Simulation summary

Q: What does GGA-PBEsol give for the ZnV4GeC2(11-20) surface [P-6m2] (4.4-Å-thick slab)?
A: The electronic density of states near the Fermi level (within about 0.2 eV) is 0.561 states/eV per atom.

Task: estimate the r²SCAN result for a neutral Mo vacancy in MoCr4 [I4/m] (25-atom cell).
Answer: average displacement of first-nearest-neighbor atoms away from the defect site -0.026 Å and maximum change in position of a host atom 0.060 Å

Task: estimate the HSE result for the (010) surface of SrSnS2 [Pmn21] (11.8 Å film).
Answer: valence band maximum below the vacuum level 2.97 eV

Q: What does HISS give for substitutional Pb on the Ga site in Sr3Ga3Ge2TaO14 [P321] (1 in every 6 substituted)?
A: The theoretical largest gap near EF is 2.620 eV, the theoretical energy of the lowest unoccupied state relative to the highest occupied state is 1.510 eV, the net spin magnetization integrated over the cell is 1 μB and the largest local spin magnetic moment μ_spin is 0.207 μB.

Q: What does r²SCAN give for the chromium monogermanide(10-10) surface [P6/mmm] (10.0-Å-thick slab)?
A: The average nearest-neighbor distance is 2.398 Å, the height difference between the highest and lowest nuclei in the film is 8.703 Å and the shortest nearest-neighbor distance is 2.299 Å.

Q: What does GGA-PBEsol give for the strontium monotelluride(10-10) surface [P63/mmc] (11.9-Å-thick slab)?
A: The CBM depth below vacuum is 3.41 eV.
In experiments on SrTe (Fm-3m), the electron affinity is 2.4 eV (temperature dependence of conductivity and thermionic emission).

Q: What does SevenNet-l3i5+D3(BJ) (machine-learned potential) give for Bi4Te4SO [P2/m]?
A: The isotropic shear modulus μ (Hill approximation) is 15.08 GPa, the Young's modulus (Voigt–Reuss–Hill average) is 40.30 GPa, the highest zone-center phonon frequency of the computed cell is 198.5 cm⁻¹ and the ν_VRH is 0.337.

Task: estimate the LDA (VWN) result for Zn substituting for Nb in delta′-NbN [P63/mmc] (1 in 18).
Answer: electronic density of states near the Fermi level (within about 0.4 eV) 0.275 states/eV per atom

Task: estimate the GGA-PBEsol result for the IrV3Zr2(10-10) surface [P63/mmc] (4.4-Å-thick slab).
Answer: vacuum work function 3.59 eV

Task: estimate the HSE result for the Ni3ZrGe2(10-10) surface [P63/mmc] (3.4-Å-thick slab).
Answer: theoretical VBM–CBM gap 0.00 eV

Task: estimate the SOGGA result for a neutral In vacancy in InAgNi4 [F-43m] (24-atom host supercell) (remark: not the ground state; doubtful).
Answer: electronic density of states near the Fermi level (within about 0.4 eV) 1.156 states/eV per atom

Task: estimate the MS-B86bl result for substitutional Mo on the Al site in aluminium nitride [F-43m] (1 in every 16 substituted).
Answer: substitution energy E_sub 5.61 eV

Task: estimate the r²SCAN result for a neutral Ca-on-Zn antisite in Ca2Ni2Zn [Immm] (40-atom cell).
Answer: electronic density of states near the Fermi level (within about 0.4 eV) 0.496 states/eV per atom

Q: What does GGA-PBEsol give for the (101) surface of TlAlPo2 [I4/mcm] (10.7 Å film)?
A: The CBM depth below vacuum is 3.86 eV.

Task: estimate the GGA-PBEsol result for Ti substituting for Ta (site 1 of 4) in Ta5Nb2MoC8 [C2/m] (1 in 10).
Answer: electronic density of states near the Fermi level (within about 0.4 eV) 0.330 states/eV per atom

Task: estimate the r²SCAN result for TiF [R-3m].
Answer: electronic density of states near the Fermi level (within about 0.2 eV) 0.327 states/eV per atom and avg. Fermi velocity vF 1.576 10⁵ m/s